Q: What does GFN1-xTB (tight binding) give for W7Ru intermetallic (C2/m, #12)?
A: The volume is 16.9 Å³/atom.

Task: estimate the N12 result for CuPtSn8 intermetallic (C222, #21).
Answer: energy of formation -0.24 eV/atom

Task: estimate the DFT (r2SCAN) result for Sc2ZnGeN4 (I-4, #82) (remark: doubtful).
Answer: hole mass (harmonic mean over directions) 3.296 m_e

Q: What does DFT (r2SCAN) give for Sr4Ba2Se3Te3 (C2/m, #12)?
A: The static permittivity is 11.5.

Task: estimate the hybrid DFT (HSE06) result for Ti2Ge (titanium germanide) (I4/mmm, #139).
Answer: density of states within about 0.2 eV of the Fermi level 0.438 states/eV per atom and mean Fermi velocity 2.703 10⁵ m/s

In the lab, unstrained AlAs (zinc blende, F-43m) shows a band gap of 2.1 eV (photoresponse of surface barrier contact).
Q: What does hybrid DFT (HSE06) give for zinc-blende AlAs (F-43m) (+2.4% shear strain between [001] and [110])?
A: The theoretical band gap is 2.00 eV.

Task: estimate the PET-OMat-S (machine-learned potential) result for Zr3N2 (zirconium nitride) (R-3m, #166) (pressure: 3 GPa).
Answer: lowest optical phonon at the zone centre (negative if imaginary) 110.4 cm⁻¹

Task: estimate the DFT (LDA) result for ordered Rb0.5K0.5AuSe0.25S0.75 (Imm2, #44) (remark: doubtful: it includes the strain energy of another functional's geometry).
Answer: energy of formation -0.73 eV/atom

Q: What does hybrid DFT (HSE06) give for SrSn2 intermetallic (Pnma, #62) (remark: doubtful)?
A: The theoretical band gap is 0.26 eV.

Task: estimate the r2SCAN+D3(BJ) result for InAl2S3 (indium aluminum sulfide) (C2/m, #12) (remark: without LO-TO splitting).
Answer: top optical phonon 484 cm-1

Measurements on unstrained InSe (rhombohedral, R3m) find a smallest direct gap of 1.35 eV.
Q: What does HSE06+D3 give for InSe (C2/m) (-4.5% uniaxial strain along [001])?
A: The theoretical smallest direct gap is 1.996 eV, the energy relative to the unstrained cell is 1.231 meV/atom and the uniaxial stress, positive in tension is -0.366 GPa.

Q: What does hybrid DFT (HSE06) give for Ba3In2Zn (P4/mmm)?
A: The volume is 37.9 Å³/atom.

Task: estimate the DFT-PBEsol result for ordered InP0.25As0.25Sb0.5 (R3m, #160).
Answer: volume 30.6 Å³/atom

Task: estimate the DFT-PBEsol result for CsYS2 (cesium yttrium sulfide) (R-3m, #166).
Answer: lowest optical phonon at the zone centre (negative if imaginary) 63.38 cm⁻¹

When unstrained ZnAs (Pbca) is measured, the thermal conductivity is 2 W/(m K) (295 K, total conductivity measured at 2-400 K).
Task: estimate the PET-MAD-S 1.6 (machine-learned potential) result for orthorhombic ZnAs (uniaxial strain ∥ [010]: -2.4%).
Answer: mean lattice thermal conductivity at 300 K 3.379 W/(m K) and mean lattice thermal conductivity at 300 K with a single isotope of each element 3.396 W/(m K)

Q: What does hybrid DFT (HSE06) give for BeHgMgSe3 (beryllium mercury magnesium selenide) (Imm2, #44)?
A: The density is 5.457 g/cm³, the mean distance to the nearest neighbour is 2.442 Å, the lattice constant a is 3.997 Å, the lattice constant b is 4.023 Å, the lattice constant c is 17.82 Å and the mean distance from the Mg site to its 4 nearest neighbours is 2.551 Å.

Task: estimate the DFT (LDA) result for Sr2PtCu (R3m) (on the lattice of Sr2NiCu).
Answer: density of states within about 0.2 eV of the Fermi level 0.730 states/eV per atom and mean Fermi velocity 3.971 10⁵ m/s

Task: estimate the DFT (r2SCAN) result for Zr2Mo3Al intermetallic (R-3m, #166).
Answer: resistivity from phonons at 300 K (in the basal plane) 22.19 μΩ cm, resistivity from phonons at 300 K (along c) 38.32 μΩ cm, electron-phonon coupling constant λ 0.547 and electrons' mean free path at 300 K 4.019 nm

Task: estimate the TPSSh result for InLuSi2O7 (C2, #5).
Answer: theoretical band gap 4.77 eV

Task: estimate the hybrid DFT (HSE06) result for HfCoGe2 (hafnium cobalt germanide) (P4/nmm, #129) (under biaxial strain of +4.5% in the (110) plane).
Answer: volume 16.7 Å³/atom

In the lab, GaAgS2 (I-42d) shows a volume of 21.15 Å³/atom (diffraction).
Task: estimate the DFT (r2SCAN) result for chalcopyrite GaAgS2.
Answer: volume 21.5 Å³/atom

Q: What does DFT-PBEsol give for half-Heusler ZnLiAs (F-43m, #216) (remark: without LO-TO splitting)?
A: The top optical phonon is 330 cm-1.

Task: estimate the HSE06+D3 result for Al2SeSBr2 (P-1, #2) (in the Al2SeSCl2 lattice).
Answer: theoretical smallest direct gap 4.298 eV

Q: What does hybrid DFT (HSE06) give for CaOsO4 (calcium osmium oxide) (I4_1/a, #88)?
A: The net moment is 0.00 μB/atom.

Task: estimate the DFT (r2SCAN) result for B3 MgTe (uniaxial strain ∥ [001]: +1%).
Answer: energy relative to the unstrained cell 0.247 meV/atom and uniaxial stress, positive in tension 0.237 GPa

In the lab, Ca2BN2Cl (Pnma) shows a band gap of 3.99 eV (powder, diffuse reflectance).
Task: estimate the PBE0 result for Ca2BN2Cl (R-3m, #166).
Answer: theoretical band gap 4.93 eV

Task: estimate the PET-OMAD-S (machine-learned potential) result for AgZr6Sn (P-6m2).
Answer: elastic constant C44 34.70 GPa, Poisson's ratio (Hill average) 0.354, longitudinal speed of sound in a polycrystal 4.362 km/s, transverse speed of sound in a polycrystal 2.074 km/s and elastic Debye temperature 251.6 K

Task: estimate the hybrid DFT (HSE06) result for LiSe8 (lithium selenide) (C2, #5).
Answer: density of states within about 0.2 eV of the Fermi level 0.206 states/eV per atom

In experiments on Na3InP2 (P21/c), the volume is 22.15 Å³/atom (diffraction).
Task: estimate the DFT-PBEsol result for Na3InP2 (Ibam).
Answer: volume 24.4 Å³/atom

Task: estimate the hybrid DFT (HSE06) result for Ni3Pd3In2Sn4 intermetallic (Imm2, #44).
Answer: theoretical band gap 0.00 eV

Task: estimate the DFT-PBEsol result for YCu3P (yttrium copper phosphide) (P4mm, #99).
Answer: elastic constant C33 182.1 GPa, elastic constant C44 73.26 GPa, Drude plasma energy (mean over directions) 4.495 eV, Drude plasma energy (in the basal plane) 4.305 eV, Drude plasma energy (along c) 4.853 eV and resistivity times mean free path, ρλ (mean over directions) 14.86 10⁻¹⁶ Ω m²

Q: What does DFT (r2SCAN) give for TlInCl2F4 (C2/m)?
A: The energy of formation is -1.93 eV/atom.